Computed values

Task: estimate the DFT-r2SCAN result for monoclinic Ta3Te4S2 [C2/m, No. 12].
Answer: calculated energy gap 0.00 eV

Q: What does an optimally tuned hybrid with spin-orbit coupling give for AgInTeS [I212121]?
A: The calculated energy gap is 1.34 eV.

Task: estimate the DD-RSH-CAM with spin-orbit coupling result for ZnMoO4 [P2/c].
Answer: calculated energy gap 4.41 eV
Experimentally, it has a band gap of 3.17 eV (powder, diffuse reflectance).

Q: What does DFT-HSE06 give for rhombohedral ZnScGaO4 [R3m, No. 160]?
A: The calculated energy gap is 4.21 eV.

Task: estimate the DD-RSH-CAM with spin-orbit coupling result for Rb2SiAs2 [Ibam].
Answer: calculated energy gap 2.16 eV

Task: estimate the DFT-HSE06 result for cubic Cs2Pb2Te3 [I2_13, No. 199].
Answer: calculated energy gap 1.67 eV

Task: estimate the DFT-HSE06 result for In3Ga5O12 [Cm].
Answer: calculated energy gap 3.55 eV

Task: estimate the DFT-PBEsol result for tetragonal Ti4AlBi2 [I4/mcm, No. 140].
Answer: calculated energy gap 0.00 eV

Q: What does DFT-HSE06 give for monoclinic Ca2BN [C2/m, No. 12]?
A: The calculated energy gap is 0.00 eV.

Q: What does DFT-HSE06 give for Cu2InBS4 [I-4]?
A: The calculated energy gap is 2.48 eV.

Task: estimate the DFT-HSE06 result for monoclinic SbF5 [C2/c, No. 15].
Answer: calculated energy gap 5.97 eV

Task: estimate the DFT-HSE06 result for rhombohedral Bi6SeO12 [R-3, No. 148].
Answer: calculated energy gap 2.97 eV

Task: estimate the DFT-r2SCAN result for Na2PO3 [C2/m].
Answer: calculated energy gap 5.28 eV

Q: What does DFT-HSE06 give for Gd6MnPo2 [P-62m]?
A: The calculated energy gap is 0.00 eV.

Task: estimate the DFT-HSE06 result for Ag8Ga7CrO16 [R-3m].
Answer: calculated energy gap 2.09 eV

Task: estimate the G0W0 with spin-orbit coupling result for Cd3(AsO4)2 [P21/c].
Answer: calculated energy gap 4.20 eV

Q: What does DFT-HSE06 give for Li6Er(BO3)3 [P21/c] (remark: 4f levels left out)?
A: The calculated energy gap is 6.61 eV.

Task: estimate the DFT-HSE06 result for triclinic Al8SnGe7O28 [P1, No. 1].
Answer: calculated energy gap 5.28 eV

Q: What does DFT-HSE06 give for orthorhombic LaAg(CO3)2 [Pmc2_1, No. 26]?
A: The calculated energy gap is 4.29 eV.

Q: What does DFT-HSE06 give for cubic TlZnF3 [Pm-3m, No. 221]?
A: The calculated energy gap is 5.09 eV.

Q: What does DFT-HSE06 give for α-AgGaO2?
A: The calculated energy gap is 2.03 eV.
Experimentally, it has a band gap of 2.38 eV (α, delafossite).

Q: What does DFT-r2SCAN give for triclinic PbBiO(AsO4) [P-1, No. 2]?
A: The calculated energy gap is 3.49 eV.

Q: What does G0W0 with spin-orbit coupling give for monoclinic Ag2Ga2TeS3 [C2, No. 5]?
A: The calculated energy gap is 1.97 eV.

Q: What does DD-RSH-CAM with spin-orbit coupling give for rhombohedral Zn3InAlO6 [R3m, No. 160]?
A: The calculated energy gap is 4.66 eV.

Q: What does DFT-HSE06 give for trigonal Ag2PbSe2 [P-3m1, No. 164]?
A: The calculated energy gap is 0.96 eV.

Task: estimate the GW (G₀W₀@r2SCAN) result for monoclinic CaPdO2 [C2/m, No. 12].
Answer: calculated energy gap 2.75 eV

Task: estimate the DFT-HSE06 result for La3AgSiSe7 [P63].
Answer: calculated energy gap 2.32 eV

Q: What does r2SCANh give for AlSb [F-43m]?
A: The calculated energy gap is 1.91 eV.
When it is measured, the band gap is 1.58 eV (zincblende, 300 K).

Task: estimate the r2SCAN+rVV10 result for FeCo5 [P-3m1].
Answer: calculated energy gap 0.00 eV

Task: estimate the DFT-HSE06 result for CsCl-type CsF [Pm-3m].
Answer: calculated energy gap 7.99 eV
Experiment gives CsF (rocksalt, Fm-3m) a band gap of 9.9 eV.

Task: estimate the DFT-HSE06 result for triclinic TiMo3Sb4O4F36 [P1, No. 1].
Answer: calculated energy gap 4.31 eV

Q: What does HSE06+D3 give for Cs2NbSeBr5 [I4mm]?
A: The calculated energy gap is 2.19 eV.